Computed values

strontium orthostannate (Sr$_{2}$SnO$_{4}$) [#138], Hf atom occupying a Sn lattice site, 1 in 4 by AM05 => theoretical widest gap near the Fermi level 3.186 eV, theoretical gap between filled and empty levels 3.186 eV; vs expt.: undoped Sr2SnO4 (Cmce): optical gap 4.6 eV (roughly, at an unstated temperature, by optical absorption)
Sb$_{2}$AsS$_{2}$ [#12], Rh atom occupying a Sb lattice site (3-fold site), 1 in 12 by r²SCANh => theoretical widest gap near the Fermi level 0.939 eV, theoretical gap between filled and empty levels 0.939 eV
Cd3ZnS4 [Cc] by GAM => theoretical widest gap near the Fermi level 1.682 eV, theoretical gap between filled and empty levels 1.682 eV
potassium silver fluoride KAgF$_{6}$ [#166], Au atom occupying an Ag lattice site, 1 in 4 by DFT (LDA) => theoretical widest gap near the Fermi level 0.950 eV, theoretical gap between filled and empty levels 0.950 eV